Simulation summary

We ran r2SCAN+rVV10 on ZnP2 (P41212) and found that its shear modulus μ is 47 GPa and its Young's modulus E is 119 GPa. Experimentally, ZnP2 (P41212) has a shear modulus of 39.3 GPa (by ultrasound, on a single crystal).
When a (11-1)-oriented surface of Sr3La5Mn4Ta4O24 (P1) is calculated with DFT (r2SCAN), the surface energy γ is 0.89 J/m^2.